DFT results

Y$_{4}$GaN$_{5}$ [R3m] was studied in PET-MAD-S 1.6 (machine-learned potential), where its G$_{VRH}$ equals 34.89 GPa, its isotropic Young's modulus in the Voigt–Reuss–Hill (VRH) scheme equals 95.32 GPa, its elastic tensor component C$_{11}$ equals 174.0 GPa, its elastic tensor component C$_{12}$ equals 93.36 GPa, its elastic tensor component C$_{13}$ equals 79.63 GPa and its elastic tensor component C$_{33}$ equals 216.5 GPa. Within MACE-MPA-0 (machine-learned potential), Mo$_{2}$Ti$_{3}$N$_{5}$ [I4/mmm] is found to have a V/N of 10 Å^3/atom. HgZn$_{2}$Te$_{3}$ [P6$_{3}$mc] was studied in DFT (PBEsol) (remark: doubtful: the gap is so narrow that the bands may be inverted), where its effective mass of electrons equals 0.03 m₀. Within PBE+D3(BJ), CuAu-ordered Ga$_{2}$SbAs [P$\bar{4}$m2] is found to have a V/N of 26 Å^3/atom. In the lab, FeS (P4/nmm) shows a volume of 16.98 Å³/atom (diffraction). Within PET-OMat-S (machine-learned potential), FeS [P4/nmm] (remark: not the ground state) is found to have a V/N of 15 Å^3/atom. MgSiV2O8 [Amm2] was studied in DFT (PBE), where its V/N equals 11 Å^3/atom. Within SevenNet-0 (machine-learned potential), Ag$_{2}$GaAlO$_{4}$ [Pc] is found to have a V/N of 14 Å^3/atom. Within PET-OMat-S (machine-learned potential), Ti2RhAl [P4/mmm] is found to have an elastic tensor component C$_{11}$ of 120.7 GPa, an elastic tensor component C$_{12}$ of 181.2 GPa, an elastic tensor component C$_{13}$ of 112.3 GPa, an elastic tensor component C$_{33}$ of 175.4 GPa and an elastic tensor component C$_{44}$ of 52.38 GPa. beta-BiI (+3.6% (100) biaxial strain, out-of-plane dimension fixed) was studied in r²SCAN+D3(BJ), where its E(ε) − E(0) equals 12.23 meV per atom and its average in-plane stress (tensile positive) equals 1.214 GPa. TiCoTe$_{4}$ [P2/m] was studied in DFT (PBEsol), where its average distance from the Co site to its 6 nearest neighbors equals 2.573 Å. Within PBE0@PBE, PbSi$_{4}$C$_{5}$ [I$\bar{4}$] is found to have a calculated E$_{gap}$ of 3.4 eV. Cu$_{2}$NCl [P3m1] was studied in PET-OMat-S (machine-learned potential) (remark: without LO-TO splitting), where its highest optical phonon frequency at Γ equals 543 cm⁻¹.